Simulation summary

Q: What does DFT-r2SCAN give for Al4PAs3 (R3m)?
A: The volume per atom is 22 Å3/atom.

Task: estimate the PET-OMat-S (machine-learned potential) result for SrSnSeO6 (P312).
Answer: volume per atom 14 Å3/atom

Task: estimate the DFT-PBEsol result for Mg2Sn2GeO8 (C2).
Answer: volume per atom 12 Å3/atom

Q: What does TM give for CaB2GeO6 (R-3)?
A: The volume per atom is 10 Å3/atom.

Q: What does DFT (LDA) give for TiRhPdCu (Pmmm)?
A: The volume per atom is 13 Å3/atom.

Task: estimate the PET-OMAD-S (machine-learned potential) result for A15 Cr3Ge (-2% biaxial strain in the (001) plane).
Answer: volume per atom 11 Å3/atom

Task: estimate the DFT (LDA) result for SrAgO2 (P4/mmm).
Answer: volume per atom 14 Å3/atom

Q: What does r2SCAN+SOC give for Rb2PdS2 (Immm) (+1% uniaxial strain along [100])?
A: The volume per atom is 27 Å3/atom.

Q: What does DFT-r2SCAN give for Sr4AsSbBr2 (P2/m)?
A: The volume per atom is 35 Å3/atom.

Q: What does DFT-HSE06 give for wurtzite CdO (P63mc)?
A: The volume per atom is 16 Å3/atom.
Measurements on CdO (Fm-3m) find a volume of 12.95 Å³/atom (diffraction).

Task: estimate the DFT-PBEsol result for Cs2PbF6 (P-3m1) (at 3 GPa).
Answer: volume per atom 18 Å3/atom

Task: estimate the BLYP result for Zn2SnSiP4 (I-4).
Answer: volume per atom 23 Å3/atom

Q: What does PET-OMat-S (machine-learned potential) give for Hf3ZrTa4N4 (I4mm)?
A: The volume per atom is 14 Å3/atom.

Q: What does DFT-HSE06 give for Sr2IrCd (Cm) (+2.25% biaxial strain in the (001) plane)?
A: The volume per atom is 37 Å3/atom.

Q: What does DFT-PBEsol give for NaMg2InSeS3 (Cm)?
A: The volume per atom is 25 Å3/atom.

Task: estimate the DFT-PBEsol result for Ba2AuN (R-3m).
Answer: volume per atom 27 Å3/atom

Q: What does DFT-HSE06 give for BSiPN4 (R3)?
A: The volume per atom is 12 Å3/atom.

Q: What does optB88-vdW give for Ag3Al (Pmm2)?
A: The volume per atom is 17 Å3/atom.

Task: estimate the PET-OMat-S (machine-learned potential) result for Cs2AuCl (Fm-3m).
Answer: volume per atom 40 Å3/atom

Q: What does DFT (LDA) give for Ca2PtGaO6 (R-3) (at 8 GPa)?
A: The volume per atom is 11 Å3/atom.

Task: estimate the DFT-HSE06 result for HfTi2Zn (P4/mmm).
Answer: volume per atom 17 Å3/atom

Q: What does DFT-PBEsol give for NiAl (Cmcm)?
A: The volume per atom is 12 Å3/atom.
Experimentally, NiAl (Pm-3m) has a volume of 11.96 Å³/atom (diffraction).

Q: What does SevenNet-0+D3(BJ) (machine-learned potential) give for LaYTa2O8 (P2) (-2.4% biaxial strain in the (001) plane)?
A: The volume per atom is 13 Å3/atom.

Task: estimate the DFT (LDA) result for MgZrIrAl (F-43m).
Answer: volume per atom 16 Å3/atom